DFT results

r²SCAN run on Cr3P (I-42m) finished: volume = 11.2 Å³ per atom
PBE+D3(BJ) run on rock-salt LiH finished: volume = 7.3 Å³ per atom; vs experiment: volume = 8.45 Å³/atom (diffraction)
r2SCAN+D4 run on alpha-quartz SiO2 (P3_221) finished: calculated smallest direct gap = 6.931 eV; vs experiment: SiO2 (P42/mnm): optical gap = 8.75 eV (single crystal, 290 K, optical absorption threshold)
MACE-MPA-0 (machine-learned potential) run on TiCo2Al (P4/mmm) finished: volume = 12.3 Å³ per atom
r²SCAN run on Mn3GaN (Pm-3m), no spin finished: density of states within about 0.4 eV of the Fermi level = 1.312 states/eV per atom
HSE03 run on wurtzite GaAs finished: calculated band gap = 0.87 eV; vs experiment: GaAs (cubic, F-43m): band gap = 1.4 eV (298 K)
PBE run on GeAs2S2Te2 (Imm2) finished: formation energy = 0.03 eV per atom
LDA run on MgSc6HfO12 (C2) (remark: doubtful: it includes the strain energy of another functional's geometry) finished: formation energy = -3.58 eV per atom
PBEsol run on Ti3Mo3Co7 (R3m), -0.75% biaxial strain in the (11-20) plane finished: volume = 12.2 Å³ per atom
PET-OMat-S (machine-learned potential) run on zinc-blende InP (F-43m), uniaxial [110] strain of -3% finished: energy relative to the unstrained cell = 6.452 meV/atom, uniaxial stress, positive in tension = -2.641 GPa
vdW-DF-cx run on tetragonal BaO2 (I4/mmm), +1% biaxial strain in the (110) plane finished: calculated band gap = 2.35 eV
PET-OMAD-S (machine-learned potential) run on Y2ScGaAlN5 (Cm), -0.75% uniaxial strain along [100] finished: energy relative to the unstrained cell = 0.647 meV/atom, uniaxial stress, positive in tension = -2.248 GPa
PET-OMAD-S (machine-learned potential) run on VPO5 (C2/m), +3% shear, axes [010] and [100] finished: energy relative to the unstrained cell = 0.203 meV/atom, shear stress = 0.193 GPa
PBEsol run on In2Ga4ScAlO12 (P1) finished: formation energy = -2.11 eV per atom
PBE run on CuIn2Al3O8 (Cm), +1.6% (001) biaxial strain finished: longest distance from In to its first shell of neighbours = 2.322 Å, strain normal to the (001) plane = -1.672 %
PBE run on ordered Ge0.8Si0.2 (C2/m), +0.8% (100) biaxial strain finished: volume = 23.5 Å³ per atom
revTPSS run on IrPt3Si4 (I4mm) (remark: doubtful: it includes the strain energy of another functional's geometry) finished: formation energy = -0.67 eV per atom
EAM (force field) run on Mg2Pb (Fm-3m), +3% uniaxial strain along [001] (remark: without LO-TO splitting) finished: highest zone-center phonon = 163 cm⁻¹
EAM (force field) run on Ni2AuAg (Pmm2), -1% uniaxial strain along [100] finished: volume = 14.4 Å³ per atom
r²SCAN run on W2O3Se3 (Cmm2), at 4 gigapascals finished: volume = 21.5 Å³ per atom
r²SCAN run on NiHg4 (Im-3m), at 1.5 gigapascals finished: lowest optical phonon at the zone centre (negative if imaginary) = 34.34 cm⁻¹
PBEsol run on WTiAl10 (P312), uniaxial [0001] strain of -3% finished: volume = 15.3 Å³ per atom
PET-MAD-S 1.6 (machine-learned potential) run on PtNiAlAs (Pmn2_1), -0.75% (001) biaxial strain finished: energy relative to the unstrained cell = 0.602 meV/atom, mean in-plane stress, positive in tension = -0.876 GPa
LDA run on Hg4SnGeSe8 (C2), +3.6% uniaxial strain along [010], other dimensions held finished: calculated band gap = 0.23 eV
PBEsol run on GeSi2O6 (C222), +3.6% biaxial strain in the (100) plane, other dimensions held finished: energy relative to the unstrained cell = 29.39 meV/atom, mean in-plane stress, positive in tension = 8.519 GPa
PBEsol run on Mg2PI (P3m1) finished: elastic constant C33 = 27.80 GPa, elastic constant C44 = 4.36 GPa, Poisson's ratio (Hill average) = 0.335, longitudinal speed of sound in a polycrystal = 3.586 km/s, transverse speed of sound in a polycrystal = 1.786 km/s, elastic Debye temperature = 192.7 K
PBEsol run on WSSe, sheet, +1.5% uniaxial strain along a shortest lattice vector, other dimensions held (remark: doubtful) finished: electron affinity = 3.41 eV
PET-OMat-S (machine-learned potential) run on CaTiO3 (Amm2) finished: volume = 12.0 Å³ per atom; vs experiment: CaTiO3 (Pnma): volume = 11.18 Å³/atom (diffraction)
PBEsol+U run on FeSbI (Pmn21) finished: elastic Debye temperature = 315.0 K
LDA run on MoMnO4 (Cmmm), at 5 gigapascals finished: density of states within about 0.2 eV of the Fermi level = 0.507 states/eV per atom, spin polarisation near the Fermi level = -42.43 %, largest spin moment on one atom = 1.954 μB
PBE run on calcite-type MgCO3 finished: hole mass (harmonic mean over directions) = 3.043 m_e
PBE0@PBE run on h-BN (P63/mmc), -2% uniaxial strain along [11-20] (remark: doubtful: the step to a band edge, which was taken from another method's bands, may not hold here) finished: calculated band gap = 5.57 eV; vs experiment: unstrained BN (hexagonal, P63/mmc): band gap = 6.4 eV (approximate)